{"compound": "CsCl-type HfN", "space_group": "Pm-3m, #221", "method": "r²SCAN", "maximum local magnetic moment [μB]": 0.07, "saturation magnetization [T]": 0.07, "magnitude of the spin polarization at the Fermi level [%]": 18}
{"compound": "LaBO3", "space_group": "R-3c", "method": "r²SCAN", "net spin moment [μB per atom]": 0.0}
{"compound": "Cs2RbAu3", "space_group": "P-3m1, #164", "method": "HSE06", "calculated minimum direct band gap [eV]": 2.54}
{"compound": "K2CaCuF6", "space_group": "P4/mmm, #123", "method": "r²SCAN", "calculated minimum direct band gap [eV]": 0.65}
{"compound": "Li2CaGe", "space_group": "F-43m, #216", "method": "r²SCAN", "ρ [g cm⁻³]": 2.61, "signed distance to the hull of all other phases (positive above) [meV/atom]": 88, "E_coh [eV/atom]": 2.71}
{"compound": "cubic antiperovskite Ca3SiO", "method": "PBE", "cell volume per atom [Å³/atom]": 21, "lab value": "Ca3SiO (Pnma): volume = 20.98 Å³/atom (diffraction)"}
{"compound": "Cs2NaEuBr6", "space_group": "Fm-3m, #225", "method": "r²SCAN+rVV10", "E_f [eV/atom]": -2.0}
{"compound": "Pb2ZrTiO6", "space_group": "I4mm, #107", "method": "HSE06", "calculated band gap Eg [eV]": 3.4}
{"compound": "Ca2SbSI5", "space_group": "C2/m, #12", "method": "r²SCAN+rVV10", "net spin moment [μB per atom]": 0.0}
{"compound": "Li2MnClF4", "space_group": "C2/m, #12", "method": "r²SCAN", "E_f [eV/atom]": -2.8}
{"compound": "SrCoO2", "space_group": "I-42d, #122", "method": "r²SCAN+U+rVV10", "ρ [g cm⁻³]": 5.35}
{"compound": "RbPbVO4", "space_group": "P63, #173", "method": "r²SCAN", "E_f [eV/atom]": -2.2}